DFT results

Tl2CdSiS4 (space group I-42m), lattice parameters set to Tl2CdGeS4 values
functional: r2SCAN
calculated lowest direct band-gap energy E_dir: 1.497 eV

cubic Hf3N4 (space group I-43d), -3% equibiaxial strain in (110)
functional: DD-r2SCANH+SOC
calculated lowest direct band-gap energy E_dir: 1.819 eV
experiment: unstrained Hf3N4 (I-43d): band gap 2.05 eV (soft X-ray absorption and emission spectroscopy)

Mg3CdZn2Te6 (space group Cm)
functional: M11-L
calculated lowest direct band-gap energy E_dir: 2.491 eV

LaF3 (space group Pmmn)
functional: HSE06
calculated lowest direct band-gap energy E_dir: 9.291 eV
experiment: LaF3 (P-3c1): band gap 9.7 eV

GaB3NPAs2 (space group Cm)
functional: PBEsol0
calculated lowest direct band-gap energy E_dir: 1.764 eV
median optical transition energy E_med: 6.726 eV

MgPb3S2SeTe (space group I4mm), +0.8% uniaxial strain along [110]
functional: r2SCAN0
calculated lowest direct band-gap energy E_dir: 2.118 eV
median optical transition energy E_med: 4.562 eV

Li2RaGeSe4 (space group I-42m), ε_[100] = -1.6%, uniaxial
functional: DD-r2SCANH
calculated lowest direct band-gap energy E_dir: 2.940 eV

Cd5HgS3Te3 (space group Cm), (001) plane strained biaxially by +1.6%, remaining dimensions unchanged
functional: HSE06
calculated lowest direct band-gap energy E_dir: 1.075 eV
average in-plane stress (tensile positive): 1.596 GPa